Benchmark for C10H8F2O2 (P-1)

Volume: calculated: r2SCAN+rVV10 8.7 Å³/atom | lab: 9.37 Å³/atom (218 K, diffraction)